Computed values

* As$_{2}$OSe$_{2}$ (P2$_{1}$, monoclinic): r2SCAN+D4 theoretical E$_{g}$ 0.79 eV
* Hf3TiN4 (Pmmm): HSE theoretical E$_{g}$ 0.00 eV
* Ca$_{2}$AuAs (Fm$\bar{3}$m, cubic): r²SCAN softest optical mode frequency at q = 0 (negative if unstable) 65.88 cm⁻¹
* fluorite-type LaH$_{2}$: HSE volume per atom 15.0 Å³/atom; vs observed: volume = 15.00 Å³/atom (diffraction)
* CaAgAs (I4/mmm, tetragonal): HSE (remark: without LO-TO splitting) highest optical phonon frequency at Γ 185 cm⁻¹
* TiNBr (R-3m), -3% uniaxial strain along [11-20], other dimensions held: r2SCAN+D3(BJ) average nearest-neighbor distance ⟨d$_{NN}$⟩ 2.226 Å, minimum first-shell distance around Ti 1.980 Å, longest Ti bond length in the first coordination shell 2.026 Å
* LuH2I (R-3m): r2SCAN+rVV10 volume per atom 16.7 Å³/atom
* BaSr$_{4}$Ca (P4/mmm, tetragonal): r²SCAN softest optical mode frequency at q = 0 (negative if unstable) 48.77 cm⁻¹
* NiAuPb2 (P-3m1): r²SCAN electronic DOS in a window of about ±0.2 eV centered on the Fermi energy 0.556 states/eV per atom, mean carrier speed at the Fermi energy 6.977 10⁵ m/s
* Si$_{2}$GeSn (P3m1, trigonal): r²SCAN electronic DOS in a window of about ±0.2 eV centered on the Fermi energy 0.072 states/eV per atom
* V$_{3}$Mo$_{3}$Al$_{2}$C$_{4}$ (P$\bar{3}$m1, trigonal): PET-OMat-S (machine-learned potential) C44 134.2 GPa, Poisson's ratio ν$_{H}$ in the Hill approximation 0.258, longitudinal acoustic velocity (polycrystalline average) 7.428 km/s, polycrystalline transverse sound velocity 4.244 km/s, θ$_{D}$ from elastic constants 617.0 K
* Sr2CaO3 (P-3m1): DD-RSH-CAM theoretical E$_{g}$ (direct) 6.533 eV
* MgLuYAl (F$\bar{4}$3m, cubic): GGA-PBEsol electronic DOS in a window of about ±0.2 eV centered on the Fermi energy 0.553 states/eV per atom, mean carrier speed at the Fermi energy 3.959 10⁵ m/s, G$_{H}$ 38.16 GPa, Young's modulus (Voigt–Reuss–Hill average) 94.56 GPa, C11 82.67 GPa, C12 49.16 GPa
* Ta$_{2}$CoRu$_{5}$ (I4/mmm, tetragonal), at 1.5 GPa: HSE theoretical E$_{g}$ 0.00 eV
* Mn$_{2}$Ni$_{3}$Cu (P4/mmm, tetragonal): HSEsol (remark: doubtful: it relaxed to a cell whose proportions differ from the given one's by over 8%) total magnetic moment per atom 0.00 Bohr magnetons per atom
* Ga$_{2}$SiTe (I$\bar{4}$2d, tetragonal): PBEsol+D3 (remark: without LO-TO splitting) highest optical phonon frequency at Γ 415 cm⁻¹